compound; space group; case; theory; remark; result; measured
TaVN2; P3; neutral Ta-on-V antisite (site 1 of 3), 36-atom cell; DFT (LDA); doubtful; D(E) averaged from about 0.4 eV below to about 0.4 eV above EF 0.312 states/eV per atom; -
HfZrCN; R3m, rhombohedral; neutral native hafnium interstitial, 28-atom supercell, referenced to the pure elements; DFT (PBEsol); doubtful: it includes the strain energy of another functional's geometry; ΔEf 10.04 eV; -
MgZnO2; Pmc21, orthorhombic; (010) facet, 5.6 Å slab; DFT (PBEsol); -; computed Eg 2.08 eV; Mg0.5Zn0.5O (alloy): band gap = 4.5 eV (film, metastable solid solution)
InGaSe2; P63mc; sheet, 3 layers; r²SCAN+D4; -; cleaving energy 0.23 J/m2; -
Al4BAs5; R3m, rhombohedral; neutral arsenic-on-aluminum antisite defect (site 2 of 4), supercell size: 40 atoms; DFT (PBE); doubtful; "total magnetization of the cell 0.500 μB; maximum spin magnetic moment on a single atom 0.038 μB"; -
InAlPSb; R3m, rhombohedral; neutral phosphorus vacancy, supercell size: 28 atoms; mBJ; doubtful; "total magnetization of the cell 0.250 μB; maximum spin magnetic moment on a single atom 0.025 μB"; -
Hf2ZrTiN4Br4; Fmm2; sheet, 2 layers; r²SCAN+D3(BJ); -; effective mass of electrons 0.37 m0; -
GeSi5; I-4m2, tetragonal; -; DFT (PBEsol); -; "length of lattice vector a 3.867 Å; c-axis lattice parameter 16.41 Å"; -
TlPF6; R-3m, rhombohedral; lead on the thallium site, 1 out of 4; rev-vdW-DF2; doubtful: it includes the strain energy of another functional's geometry; substitution energy E_sub 2.27 eV; -
Ta3Mo3N4; P4mm, tetragonal; (110) facet, 4.3 Å slab; DFT (PBEsol); -; D(E) averaged from about 0.2 eV below to about 0.2 eV above EF 0.876 states/eV per atom; -
AgInBr4; P21/c, monoclinic; -; PBEsol+D3(BJ); -; effective mass of electrons 0.71 m0; -
NbWSe3Te; Pm; As substituting for Te (next to 3 W), 1 in 4; PET-OMAD-S (machine-learned potential); doubtful: it includes the strain energy of another functional's geometry; substitution energy E_sub 0.36 eV; -
fcc Co; -; (110) facet, 8.6 Å slab; DFT (PBEsol); -; "mean NN distance 2.358 Å; film thickness t from the outermost nuclear positions 7.121 Å; minimum distance between any two atoms 2.329 Å"; -
GeSc2Te4; I-4m2, tetragonal; indium on the germanium site, 1 out of 5; DFT (LDA); -; computed HOMO-LUMO gap 0.000 eV; -
TaMoS4; P-6m2, hexagonal; niobium on the molybdenum site, 1 out of 4; SevenNet-l3i5 (machine-learned potential); doubtful: it includes the strain energy of another functional's geometry; substitution energy E_sub -0.51 eV; -
Sn2P2IBr; Cm; -; rev-vdW-DF2; -; computed Eg 0.35 eV; -
PdSn4; Ccce, orthorhombic; -; DFT (PBE); -; cell volume per atom 24.8 Å^3/atom; volume = 23.55 Å³/atom (diffraction)
SnSb2S2Te2; R3m; sheet, 1 layer; rev-vdW-DF2; -; E_form -0.22 eV per atom; -
AgCuAl3; P3m1, trigonal; (11-20) facet, 4.3 Å slab; PET-MAD-S 1.6 (machine-learned potential); -; surface energy 0.98 J/m2; -
TiNbGe2Si2; C2, monoclinic; (100) facet, 4.3 Å slab; DFT (PBEsol); -; "mean NN distance 2.589 Å; film thickness t from the outermost nuclear positions 3.027 Å; minimum distance between any two atoms 2.568 Å"; -
RbKSeBr3Cl3; R3m, rhombohedral; -; r²SCAN+rVV10; doubtful: it includes the strain energy of another functional's geometry; alloy formation enthalpy from the R-3m parent compounds K2SeBr3Cl3 and Rb2SeBr3Cl3 0.751 meV atom⁻¹; -
Hf3ZrS8; P2/m, monoclinic; nanosheet, number of layers: 2; DFT (LDA); -; electron affinity 5.56 eV; -
Hg2SSe; Pmc21, orthorhombic; (110) facet, 3.7 Å slab; DFT (PBEsol); -; "mean NN distance 2.496 Å; film thickness t from the outermost nuclear positions 1.997 Å; minimum distance between any two atoms 2.455 Å"; -
TiS2; -; nanosheet; DFT (PBEsol); -; D(E) averaged from about 0.4 eV below to about 0.4 eV above EF 0.176 states/eV per atom; -